Compound	Space group	System	Theory	Remark	Result	experiment
Pd4Ag3Al	I4/mmm	-	r²SCAN	-	volume 15.6 Å³ per atom	-
ReRuFeAl	F-43m	on the lattice of MnRuFeAl	GGA-PBEsol	-	elastic stiffness coefficient c44 147.0 GPa; largest atomic spin magnetic moment 1.222 μB; Poisson's ratio from the Hill-averaged bulk and shear moduli 0.431	-
ScNbF8	Amm2	-	DD-r²SCANH	-	theoretical min. direct gap 8.366 eV	-
VFeCoGa	F-43m	-	GGA-PBEsol	-	a 5.664 angstrom; mass density 8.606 g/cm^3; average nearest-neighbour interatomic distance 2.453 angstrom; distance from vanadium to the closest atom in its first coordination shell 2.453 angstrom; maximum distance from V to its first-shell neighbors 2.453 angstrom	a = 5.806 Å (polycrystal, 295 K, powder XRD)
ZrSeTe	I212121	-0.5% uniaxial strain along [010]	r²SCAN	-	onset energy of strong light absorption (abs. coeff. 10/μm) 1.938 eV; R(589 nm) 30.16 %; refractive index at a wavelength of 589 nm 3.355; k at 589 nm 0.500; refractive index at a wavelength of 193 nm 1.527; k at 193 nm 1.151	-
Sc5Pt4Sn	P4/mmm	+2.4% uniaxial strain along [100], other dimensions held	r²SCAN	doubtful	ΔE vs. the undeformed cell 4.264 meV/atom	-
CsRbNiH4	I-4m2	-	GGA-PBEsol	doubtful	harmonic average of the effective mass of holes over crystal directions 8.106 m₀	-
C6H12N2PdS4	P-1	-3% biaxial strain in the (100) plane, other dimensions held	optB88-vdW	-	theoretical bandgap energy 2.09 eV	-